GaAl4PAs4 (R3m, rhombohedral) ((0001)-plane biaxial strain: +2%, cell clamped out of plane) was studied in DFT (PBE), where its average nearest-neighbor distance equals 2.477 Å, its shortest As–neighbor distance in the first coordination shell equals 2.494 Å and its distance from arsenic to the furthest atom in its first coordination sphere equals 2.512 Å.
Within PBE0@PBE, GaAlO3 (Cm) (+4.5% uniaxial strain along [100]) is found to have a calculated Eg (direct) of 5.392 eV. As measured, GaAlO3 (alloy, R-3c) has a band gap of 6.45 eV (film, XPS energy-loss onset).
Within r2SCAN meta-GGA, LaBiAl2O6 (R32) (remark: doubtful: it includes the strain energy of another functional's geometry) is found to have a formation energy per atom of -3.00 eV per atom.
Within DFT (PBEsol), GaAl3O6 (R-3) (R-3 order with 12% unlike pairs) is found to have an E − E(R3 ordering) of 1.297 meV per atom.
Within PBE+D3(BJ), CuSn2ZnO4 (P4mm, tetragonal) is found to have a mean atomic volume of 14.5 Å³ per atom.
ordered Na0.5Li0.5H (P4/mmm, tetragonal) ((001) plane strained biaxially by -1%) was studied in r2SCAN meta-GGA, where its orientationally averaged effective hole mass (harmonic average) equals 0.718 m0.
Within optB88-vdW, 1T-TiSe2 is found to have a lowest ω_opt(Γ) (< 0 if imaginary) of 115.8 cm^-1.
Within r2SCAN meta-GGA, delta-WN (P-6m2, hexagonal) ((0001) plane strained biaxially by +3%) is found to have a calculated Eg of 0.00 eV.
Cs2Ni2Cl3I3 (Cm) (+1% uniaxial strain along [001], other dimensions held) was studied in DFT (PBE), where its highest spin moment of any atom equals 1.366 Bohr magnetons, its strain energy equals 0.289 meV per atom and its uniaxial stress (tension positive) equals 0.357 GPa.
Within LDA (VWN), PbSnBr4 (R-3m, rhombohedral) is found to have a CBM effective mass of 0.40 m0.
Within MEAM (force field), MnCoNi6 (P4/mmm) (-1.6% biaxial strain in the (001) plane) is found to have a strain energy of 4.291 meV per atom and a half-trace of the in-plane stress tensor (compression negative) of -3.970 GPa.
MnGa2O4 (Fd-3m, cubic) was studied in DFT (PBEsol), where its CBM effective mass equals 0.27 m0.
Within DFT (PBEsol), ordered Cd0.8Hg0.2S (Imm2, orthorhombic) ((001) plane strained biaxially by +3%) is found to have a mean atomic volume of 25.1 Å³ per atom.
CuMgO2 (P4/mmm, tetragonal) was studied in DFT (PBEsol) (remark: doubtful), where its electronic DOS in a window of about ±0.4 eV centered on the Fermi energy equals 0.396 states/eV per atom.
Ru2AsS (Pmm2, orthorhombic) was studied in SevenNet-0 (machine-learned potential) (remark: doubtful: it relaxed to a cell whose proportions differ from the given one's by over 8%), where its formation energy per atom equals -0.14 eV per atom.
A nanosheet of AlNbAs2I2 was studied in DFT (PBEsol), where its average nearest-neighbor distance equals 2.595 Å, its thickness excluding van der Waals radii equals 3.311 Å, its unit cell dimension a equals 3.749 Å, its unit-cell parameter b equals 6.800 Å and its first-shell ⟨d⟩ at the I site equals 2.990 Å.
Within DFT (PBEsol), WZ AlAs is found to have an arithmetic mean of the Voigt and Reuss shear moduli of 38.00 GPa, a Young's modulus (Voigt–Reuss–Hill average) of 97.02 GPa, a C11 of 128.4 GPa, a C12 of 50.69 GPa and a C13 of 36.52 GPa. Experiment gives AlAs (F-43m) a shear modulus of 42.4 GPa and a Young's modulus of 116 GPa.
SiSe2 (Ibam) (-3.6% uniaxial strain along [001], other dimensions held) was studied in PBE+D3, where its calculated Eg equals 1.58 eV. As measured, unstrained SiSe2 (phase not stated) has a band gap of 2.4 eV.
Within DFT (PBEsol), MnSeTe (P2_1/c, monoclinic) (uniaxial strain ε = -2.4% along [001]) is found to have a unit cell dimension a of 6.131 Å, a unit-cell parameter b of 6.177 Å, a lattice constant c of 6.086 Å, a calculated density of 7.553 g cm⁻³, an average nearest-neighbor distance of 2.455 Å and a shortest Te–neighbor distance in the first coordination shell of 2.499 Å.
Within PET-MAD-S 1.6+D3(BJ) (machine-learned potential), a sheet of ZrSe2 (+6% uniaxial strain in its plane, at right angles to a shortest lattice vector) is found to have a lowest ω_opt(Γ) (< 0 if imaginary) of 97.65 cm^-1.
Within r2SCAN meta-GGA, MoPd2NiGe2 (P-4m2, tetragonal) ((100) plane strained biaxially by -2.4%) (remark: doubtful: the cells may differ in a second way, such as a distortion that only some of them made, so their differences needn't come from the stated change) is found to have an electronic DOS in a window of about ±0.2 eV centered on the Fermi energy of 0.973 states/eV per atom and a strain energy of 7.045 meV per atom.
Within DFT-LDA, KScNb2O6 (P4/mmm, tetragonal) (remark: doubtful: it includes the strain energy of another functional's geometry) is found to have a formation energy per atom of -2.90 eV per atom.
Within DFT (PBE), CuMn4AlSe8 (F-43m, cubic) is found to have a mean atomic volume of 21.4 Å³ per atom.
LuBa2Cu3O6 (P4/mmm, tetragonal) (+2.4% strain along the [001] axis, no transverse cell relaxation) was studied in SCAN (remark: doubtful), where its electronic DOS in a window of about ±0.4 eV centered on the Fermi energy equals 0.233 states/eV per atom.
Within DFT (PBEsol), Ta2NbWMo2 (Cmm2, orthorhombic) ((100) plane strained biaxially by +0.5%) is found to have an electronic DOS in a window of about ±0.2 eV centered on the Fermi energy of 0.664 states/eV per atom, a strain energy of 1.062 meV per atom and a half-trace of the in-plane stress tensor (compression negative) of 2.078 GPa.
Within DFT (PBEsol), InGa2As2Sb (I-4m2) is found to have an incompressibility of 58 GPa.
B2AsSb (P-4m2, tetragonal) ((001) plane strained biaxially by -2%) was studied in DFT (PBE), where its lowest ω_opt(Γ) (< 0 if imaginary) equals 155.0 cm^-1.
Within DFT (PBE), Co2CuAl2 (I4/mmm) (remark: doubtful) is found to have a lattice constant c of 15.04 Å.
Within PET-OMat-S (machine-learned potential), TaTi2N3 (R32) is found to have an arithmetic mean of the Voigt and Reuss shear moduli of 192.2 GPa, a Young's modulus (Voigt–Reuss–Hill average) of 468.6 GPa, a C11 of 524.6 GPa, a C12 of 126.6 GPa, a C13 of 130.7 GPa and a C33 of 701.5 GPa.
Within HSE06@PBE, TaIrO4 (P2_1/c, monoclinic) is found to have a calculated Eg (direct) of 2.059 eV.
Within r2SCAN meta-GGA, La2RuAlO6 (P4/mmm, tetragonal) is found to have an electronic DOS in a window of about ±0.2 eV centered on the Fermi energy of 0.170 states/eV per atom, a spin polarization around the Fermi energy of -93.83 % and a highest spin moment of any atom of 0.772 Bohr magnetons.
Within DFT (PBEsol), a sheet of MoReSe3S (-1.2% uniaxial strain along a shortest lattice vector) is found to have an electronic DOS in a window of about ±0.2 eV centered on the Fermi energy of 0.418 states/eV per atom, a strain energy of 1.403 meV per atom and a uniaxial stress (tension positive) of -1.377 N/m.